| Formula | Space group | System | Theory | Remark | Enthalpy of formation [eV atom⁻¹] | lab value |
|---|---|---|---|---|---|---|
| Hf2GaAl3 | R-3m | - | PET-MAD-S 1.6 (machine-learned potential) | - | -0.5 | - |
| W$_{2}$Ti$_{4}$C$_{5}$Si | #156 | - | optB88-vdW | doubtful: it includes the strain energy of another functional's geometry | -0.3 | - |
| BaRhSi$_{3}$ | #107 | - | hybrid DFT (HSE06) | - | -0.6 | - |
| P$_{3}$Cl | #36 | - | r2SCAN+D3(BJ) | doubtful | 0.1 | - |
| BaSrGe4P4 | P2/m | - | optB88-vdW | doubtful: it includes the strain energy of another functional's geometry | -0.5 | - |
| VW | #221 | - | PET-OMAD-S (machine-learned potential) | - | -0.1 | - |
| In$_{5}$GaP$_{4}$Sb$_{2}$ | #21 | - | SG4 | - | -0.1 | - |
| K$_{3}$Lu$_{3}$Se$_{4}$S$_{2}$ | #12 | - | r2SCAN+D3(BJ) | - | -2.0 | - |
| LaTaGe | #129 | - | DFT (r2SCAN) | - | -0.6 | - |
| Mg$_{3}$Lu | #225 | - | hybrid DFT (HSE06) | - | 0.0 | - |
| Sr$_{4}$N$_{2}$HCl | #166 | - | PET-MAD-S 1.6 (machine-learned potential) | - | -1.2 | - |
| Sc$_{2}$TeS$_{2}$ | #9 | - | DFT (r2SCAN) | - | -1.9 | - |
| ScYTl$_{2}$Te$_{3}$S | #6 | - | WC | - | -1.1 | - |
| MgGeTe$_{2}$ | #166 | - | DFT (r2SCAN) | - | -0.5 | - |
| AgPdCuSn | I-4m2 | - | hybrid DFT (HSE06) | - | -0.3 | - |
| chalcostibite CuSbS$_{2}$ | #62 | - | PET-MAD-S 1.6 (machine-learned potential) | - | -0.3 | formation enthalpy = -119 kJ/mol, or -0.308 eV/atom (298 K, EMF) |
| Ti6HfAl | P-6m2 | - | hybrid DFT (HSE06) | - | -0.1 | - |
| WAlO$_{4}$ | #12 | - | DFT (PBEsol) | - | -2.6 | - |
| Ta$_{2}$MoCB$_{2}$ | #6 | - | DFT (PBEsol) | - | -0.3 | - |
| ZnSiSbAs | #24 | - | DFT (LDA) | - | 0.0 | - |
| TaAu | #129 | superlattice, 2/2 stacking | SCAN | - | -0.2 | - |
| MoCrB$_{2}$ | #38 | - | PET-OMat-S (machine-learned potential) | - | -0.5 | - |
| NiAgIn | #216 | - | MS2 | - | 0.1 | - |
| Sc$_{2}$AgCu | #63 | - | DFT (r2SCAN) | - | -0.3 | - |
| β-Bi$_{2}$Ti$_{4}$O$_{11}$ | - | - | BEEF-vdW | - | -2.6 | - |
| Pd$_{3}$In | #59 | - | DFT (PBEsol) | - | -0.5 | Pd3In (I4/mmm): formation enthalpy = -212.6 kJ/mol, or -0.5509 eV/atom (powder, 320 K, liquid-tin solution calorimetry) |
| ordered InAs$_{0.8}$Sb$_{0.2}$ | #160 | - | PET-MAD-S 1.6 (machine-learned potential) | - | -0.3 | - |
| wolframite InTaO4 | P2/c | - | DFT (r2SCAN) | - | -2.6 | - |
| NbWMoO$_{9}$ | #156 | - | hybrid DFT (HSE06) | - | -2.0 | - |
| Zr$_{2}$AlC | #160 | - | RPA@r2SCAN | - | -0.7 | - |
| CsKCaBrI$_{3}$ | #44 | - | hybrid DFT (HSE06) | - | -1.9 | - |
| MgHg4S3Te2 | R3m | - | DFT (r2SCAN) | - | -0.3 | - |